Computed values

## alpha-quartz GeO2 in P3221, #154, +2% biaxial strain in the (10-10) plane, other dimensions held
HSE06@PBE results
theoretical smallest direct gap: 5.034 eV
measured: unstrained GeO2 (hexagonal, quartz type, P3121): band gap 6.6 eV

## tetragonal barium lanthanum nickel oxide (BaLa2Ni2O7) in I4/mmm, #139
PBE+U results
magnetic moment: 0.17 μB/atom

## tetragonal scandium tantalum oxide (ScTaO4) in I41/a, #88
r2SCAN meta-GGA results
formation energy: -3.45 eV/atom

## tetragonal Zn4SnSiO8 in I-4, #82
DFT-LDA results
volume: 11.6 Å³/atom

## trigonal CoAlNi intermetallic in P3m1, #156
DFT (PBEsol) results
density of states within about 0.4 eV of the Fermi level: 1.025 states/eV per atom
largest spin moment on one atom: 0.978 μB

## CdZrO3 in R3c, -0.5% biaxial strain in the (10-10) plane
MACE-MPA-0+D3(BJ) (machine-learned potential) results
energy relative to the unstrained cell: 0.464 meV/atom
mean in-plane stress, positive in tension: -1.113 GPa

## tetragonal thorium bismuth nitride (Th2BiN2) in I4/mmm, #139
PET-OMat-S (machine-learned potential) results
volume: 23.7 Å³/atom
measured: volume 22.62 Å³/atom (diffraction)

## trigonal tungsten niobium chromium nitride (W2NbCrN4) in P3m1, #156, +2% biaxial strain in the (0001) plane
r2SCAN meta-GGA results
strain normal to the (0001) plane: -1.011 %

## orthorhombic BaPbO3, +1% uniaxial strain along [100]
DFT (PBEsol) results
lowest optical phonon at the zone centre (negative if imaginary): 47.41 cm⁻¹

## tetragonal barium calcium chromium oxide (BaCaCr2O6) in P4/mmm, #123, -3% biaxial strain in the (001) plane
r2SCAN meta-GGA results
remark: not the ground state
density of states within about 0.2 eV of the Fermi level: 0.520 states/eV per atom
spin polarisation near the Fermi level: 100 %

## trigonal K3Sb2Cl9 in P321, #150, -1.5% biaxial strain in the (0001) plane
r2SCAN meta-GGA results
lattice constant a: 7.407 Å
lattice constant c: 9.311 Å
density: 2.551 g/cm³
mean distance to the nearest neighbour: 2.723 Å
shortest distance from K to its first shell of neighbours: 3.078 Å
longest distance from K to its first shell of neighbours: 3.492 Å

## cubic Co2NiSn intermetallic in F-43m, #216
MACE-MPA-0 (machine-learned potential) results
volume: 13.1 Å³/atom

## Si2GeSn in R3m, +1% uniaxial strain along [0001]
revTPSS results
theoretical band gap: 0.00 eV

## orthorhombic In4P2AsSb in Amm2, #38
PBEsol+D3(BJ) results
volume: 27.3 Å³/atom

## VRu2NiSi4 in Pm, on the lattice of HfRu2NiSi4
WC results
remark: doubtful: the average over energy may be far from the value at the Fermi level itself, and can even change the other way
density of states within about 0.2 eV of the Fermi level: 0.590 states/eV per atom

## ErNiSb in F-43m
DFT (PBE) results
volume: 21.5 Å³/atom
measured: volume 20.55 Å³/atom (diffraction)

## orthorhombic Li2ScTa intermetallic in Pmm2, #25
SevenNet-l3i5 (machine-learned potential) results
formation energy: 0.36 eV/atom

## ZrCrN2 in P-6
SevenNet-l3i5 (machine-learned potential) results
remark: without LO-TO splitting
highest zone-center phonon: 701 cm-1

## monoclinic GeSi2O6 in C2, #5, +3% biaxial strain in the (001) plane, other dimensions held
DFT (PBEsol) results
energy relative to the unstrained cell: 4.475 meV/atom
mean in-plane stress, positive in tension: 2.158 GPa

## rhombohedral TlAl7 intermetallic in R-3m, #166
PET-MAD-S 1.6 (machine-learned potential) results
formation energy: 0.14 eV/atom

## orthorhombic platinum nickel silicide (PtNiSi2) in Pmc21, #26, +1.2% uniaxial strain along [010]
r2SCAN meta-GGA results
lattice constant a: 3.429 Å
lattice constant b: 5.882 Å
lattice constant c: 5.365 Å
density: 9.513 g/cm³
mean distance to the nearest neighbour: 2.322 Å
shortest distance from Si to its first shell of neighbours: 2.301 Å

## hexagonal zinc sulfide (ZnS) in P63/mmc, #194
DFT (PBEsol) results
volume: 16.0 Å³/atom
measured: ZnS (8-layer polytype, P63mc): volume 19.71 Å³/atom (diffraction)

## GeSb2Te4, sheet
DFT (PBE) results
remark: doubtful
ionization potential: 4.58 eV

## Sb2SeTe2, sheet, -0.5% biaxial strain in its plane
DFT (PBE) results
remark: doubtful
electron affinity: 4.70 eV